Computed values

PET-OMAD-S+D3(BJ) (machine-learned potential) predicts that Cd6S2Se3Te (No. 156) has an elastic stiffness constant C44 of 12.17 GPa, a Poisson's ratio from the Hill-averaged bulk and shear moduli of 0.386, a longitudinal sound velocity vl (polycrystalline) of 3.632 km s⁻¹, a S-wave velocity of the polycrystalline material of 1.568 km s⁻¹ and a Debye temperature ΘD from the average sound velocity of 175.7 K.

PBEsol gives chalcopyrite-type ZnSnSb2 a unit-cell parameter a of 6.277 Å, a lattice parameter c of 12.62 Å, a crystal density of 5.712 g/cc, an average nearest-neighbor distance of 2.676 Å, a smallest first-neighbour distance of zinc of 2.625 Å and a maximum first-shell bond length around zinc of 2.625 Å. Experimentally, it has a = 6.273, c = 12.546 Å (chalcopyrite, 298 K) and a density of 5.752 g/cm³ (chalcopyrite, X-ray).

vdW-DF-cx gives BiSbS3 (No. 160) (uniaxially strained by +3% along [1-100], zero transverse strain) a strain energy per atom of 6.740 meV per atom and a σ_uniaxial (tensile > 0) of 2.790 GPa.

PBEsol gives Sn2Pb3Si3 (No. 160) (-2% (0001) biaxial strain) a V/N of 31.6 Å3/atom.

PBEsol gives ordered Sc0.5In0.5N (No. 123) (remark: without LO-TO splitting) a highest-frequency Γ mode without LO–TO splitting of 510 cm^-1.

PET-OMAD-S+D3(BJ) (machine-learned potential) gives ordered Ga0.5Al0.5N (No. 156) ((0001) in-plane biaxial strain of +2%, no out-of-plane cell relaxation) a strain energy per atom of 12.70 meV per atom and an average in-plane stress (tensile positive) of 9.125 GPa.

PBEsol gives Pb2TiSnO6 (No. 25) (+2% (100) biaxial strain) a V/N of 13.5 Å3/atom.

PBEsol predicts that Sc3InN4 (R-3m) has a calculated minimum direct band gap of 1.618 eV.

PBEsol gives AgCuGa2Se4 (No. 82) (under 1.5 GPa) a calculated band gap of 0.16 eV.

PBEsol predicts that Si2N2O (No. 44) has a ΔHf of -1.74 eV per atom. Measurements on Si2N2O (Cmc21) find a formation enthalpy of -888 kJ/mol (powder, 298.15 K, Knudsen-cell mass spectrometry).

r2SCAN+rVV10 gives NbW3S3Se5 (No. 8) (remark: doubtful: it includes the strain energy of another functional's geometry) a ΔHf of -0.80 eV per atom.

PBEsol gives Ge4C (C2/m) a ΔHf of 0.36 eV per atom.

PBE+U predicts that Cu2MnF4 (P4122) has a calculated band gap on the k-point mesh, which may exceed the true gap (0 if below 0.1 eV) of 0.48 eV.

r²SCAN predicts that ordered In0.75Ga0.25H3 (No. 166) has a ΔHf of 0.26 eV per atom.

PBEsol predicts that SbSe2 (No. 15) has a crystal density of 5.622 g/cc, an average nearest-neighbor distance of 2.697 Å, a unit-cell parameter a of 15.87 Å, a b of 5.525 Å, a lattice parameter c of 7.539 Å and a β (conventional cell) of 90.48 °.

PBEsol predicts that FeB (Pnma) (-1% biaxial strain in the (001) plane) has a unit-cell parameter a of 5.262 Å, a b of 2.911 Å, a lattice parameter c of 3.991 Å, a crystal density of 7.241 g/cc, an average nearest-neighbor distance of 1.942 Å and a smallest first-neighbour distance of boron of 1.785 Å. In experiments on FeB (Pnma), a = 5.51, b = 2.95, c = 4.06 Å (powder, room-temperature XRD, on the paper's own axes). In experiments on unstrained FeB (orthorhombic, Pnma), the density is 6.7 g/cm³.

MACE-MPA-0 (machine-learned potential) gives PtNiAl3 (No. 156) a GH of 75.24 GPa, a modulus of elasticity (Hill average) of 192.9 GPa, an elastic stiffness constant C11 of 226.9 GPa, an elastic stiffness constant C12 of 95.38 GPa, an elastic stiffness constant C13 of 97.33 GPa and an elastic stiffness constant C33 of 304.1 GPa.

PBE predicts that LaScO3 (No. 156) has a hole conductivity effective mass (directional harmonic mean) of 1.905 m_0.

MACE-MPA-0 (machine-learned potential) predicts that ZrGeSi2O8 (No. 143) (remark: without LO-TO splitting) has a highest-frequency Γ mode without LO–TO splitting of 1066 cm^-1.

PBE predicts that LaIn3 (Pm-3m) has an elastic stiffness constant C44 of 30.06 GPa, a Poisson's ratio from the Hill-averaged bulk and shear moduli of 0.265, a longitudinal sound velocity vl (polycrystalline) of 3.460 km s⁻¹, a S-wave velocity of the polycrystalline material of 1.958 km s⁻¹ and a Debye temperature ΘD from the average sound velocity of 214.6 K. As measured, it has a Debye temperature of 170 K (AuCu3 type, calorimetric, fit to heat capacity over 7-300 K).

LDA gives cotunnite-type CaF2 a hole conductivity effective mass (directional harmonic mean) of 2.132 m_0.

PBEsol gives β-AgI (P63mc) (remark: doubtful) an ε(0) of 6.9. Experiment gives it a static permittivity of 7 (β, wurtzite).

PET-MAD-S 1.6 (machine-learned potential) predicts that ordered AlP0.2As0.8 (No. 160) has a lowest optical phonon frequency at Γ (imaginary shown as negative) of 53.48 cm^-1.

PBEsol+D3(BJ) predicts that a sheet of BiSbTe3 (+1.6% biaxial strain in its plane) has an E_vac − E_CBM of 4.38 eV.

SevenNet-0 (machine-learned potential) gives PtRuGeSi (No. 26) a K0 of 102 GPa.

rev-vdW-DF2 gives Si (Cmcm) (remark: doubtful: the k-mesh, or the interpolation on it, may be too coarse) an electronic density of states near the Fermi level (within about 0.4 eV) of 0.389 states/eV per atom.

PET-OMat-S (machine-learned potential) predicts that In7AlP7As (No. 6) has a V/N of 26.0 Å3/atom.

LDA predicts that ScGe2SbTe5 (P3m1) (+0.5% biaxial strain in the (10-10) plane) has a calculated minimum direct band gap of 0.423 eV.

LDA gives CsNa2CuSe2 (No. 99) a ΔHf of -0.51 eV per atom.

PET-OMat-S (machine-learned potential) gives SnGe4Te5 (I4/mmm) (at 4 GPa) a V/N of 26.1 Å3/atom.

GW (G₀W₀@PBEsol) predicts that Cs2ClBr (P4/mmm) (+3% biaxial strain in the (001) plane) has a calculated minimum direct band gap of 6.883 eV.

PBE predicts that BiSbO4 (No. 65) (uniaxially strained by +2.4% along [001], zero transverse strain) has a strain energy per atom of 6.798 meV per atom and a σ_uniaxial (tensile > 0) of 6.317 GPa.